DFT results

orthorhombic perovskite CaZrO₃ by r²SCAN -> ε(0) 37.6 [measured: static permittivity = 30 (orthorhombic perovskite)]
Mg2 O7 V2 [C2/m] by r²SCAN -> ε(0) 40.6 [measured: Mg2 O7 V2 (P-1): static permittivity = 10.5 (polycrystal, microwave dielectric measurement)]
Na2LiAlF6 [P21/c] by r²SCAN+rVV10 -> ε(0) 6.5
F6 Li1 Ta1 [R3̄] by r²SCAN -> ε(0) 6.1
P4 Ru1 [C2/c] by r²SCAN -> ε(0) 18.4
F6 Hf1 Pb1 [Cmme] by r²SCAN -> ε(0) 17.3
F2 K2 O5 P2 [C2/c] by r²SCAN+rVV10 -> ε(0) 4.3
Ba2 Cl6 Sr1 [I4/mmm] by r²SCAN+rVV10 -> ε(0) 7.0
hexagonal Pr₂O₃ by r²SCAN -> ε(0) 20.9 [measured: static permittivity = 14.9 (hexagonal, bulk value)]
Ba4 O10 Ti3 [Fmm2] by r²SCAN -> ε(0) 36.7
Ac1 Cs2 La1 O4 [P3̄m1] by HSE -> ε(0) 21.3
K2 Nb1 O6 Ta1 [R3m] by GGA-PBEsol -> ε(0) 91.7 [measured: KTa0.50Nb0.50O3 (alloy): static permittivity = 290 (at 12.5 GHz, 350 nm film on R-plane sapphire, resonant cavity)]
eulytite (Bi₄Si₃O₁₂) by r²SCAN -> ε(0) 15.5 [measured: static permittivity = 13.3 (ceramic, at 15 GHz, tape sintered at 900 C)]
Cl1 La1 Te1 [P4/nmm] by r²SCAN -> ε(0) 17.4
alpha-SrTa₂O₆ by r²SCAN -> ε(0) 46.4 [measured: SrTa2O6 (phase not stated): static permittivity = 110]
bismoclite (BiOCl) [P4/nmm] by HSE -> ε(0) 56.7